Computed values

## tetragonal CuBS2 [No. 122]
HSE06 hybrid DFT results
calculated electronic band gap: 2.76 eV
measured: optical gap 3.61 eV (at an unstated temperature, by diffuse reflectance, on a powder)

## cubic LiZrPtIn [No. 216]
r2SCAN meta-GGA results
calculated electronic band gap: 1.24 eV

## LiBiTiO4 [P21/c]
HSE06 hybrid DFT results
calculated electronic band gap: 3.59 eV

## monoclinic Mn11IrSe12 [No. 12]
r²SCANh results
calculated electronic band gap: 1.34 eV

## monoclinic K7AgSi4O12 [No. 6]
r2SCAN meta-GGA results
calculated electronic band gap: 3.16 eV

## orthorhombic Rb2GeO3 [No. 36]
r2SCAN meta-GGA results
calculated electronic band gap: 3.56 eV

## trigonal VSb2I2 [No. 164]
r²SCAN+D3 results
calculated electronic band gap: 1.38 eV

## orthorhombic BeAl2SiO6 [No. 62]
HSE06 hybrid DFT results
calculated electronic band gap: 7.98 eV

## rhombohedral MgSc2AlO5F [No. 160]
HSE06+D3 results
calculated electronic band gap: 5.99 eV

## BaLa2ZnTe5 [I4/mcm]
r²SCAN+rVV10 results
calculated electronic band gap: 0.52 eV

## Y7Ni4Sb3Te6 [P31m]
evGW0 results
calculated electronic band gap: 0.62 eV

## orthorhombic Li6AcSb3 [No. 71]
G0W0 with spin-orbit coupling results
calculated electronic band gap: 1.20 eV

## triclinic MgZn2In4Al3SnSbN12 [No. 1]
r²SCAN+rVV10 results
calculated electronic band gap: 1.21 eV

## orthorhombic MgSe2 [No. 58]
HSE06 hybrid DFT results
calculated electronic band gap: 2.02 eV

## LiIn4Al3As6Te2 [P-4m2]
HSE06 hybrid DFT results
calculated electronic band gap: 1.48 eV

## monoclinic Sb4Te3Se3 [No. 8]
HSE06 hybrid DFT results
calculated electronic band gap: 0.31 eV
measured: Sb2Se1.5Te1.5 (alloy): optical gap 0.09 eV (optical properties)

## La12Nb3ReO28 [Pm]
HSE06 hybrid DFT results
calculated electronic band gap: 1.91 eV

## cubic barium tin oxide [No. 221], start: r²SCAN
GW (G0W0 from r²SCAN) results
calculated electronic band gap: 2.97 eV
measured: band gap 3.1 eV (perovskite)

## Na2ZnSiSe3S [P-4m2]
HSE06 hybrid DFT results
calculated electronic band gap: 3.17 eV

## monoclinic Ta6Ru6AsTe23 [No. 8]
r2SCAN meta-GGA results
calculated electronic band gap: 0.00 eV

## monoclinic Ta2Nb3C4 [No. 12]
r2SCAN meta-GGA results
calculated electronic band gap: 0.00 eV

## rhombohedral Cs2InIrTe2Se2 [No. 166]
HSE06 hybrid DFT results
calculated electronic band gap: 1.21 eV

## rhombohedral CsPmTe2 [No. 166]
HSE06 hybrid DFT results
remark: 4f levels left out
calculated electronic band gap: 1.88 eV

## calcite-type gallium borate
r²SCAN0 results
calculated electronic band gap: 7.82 eV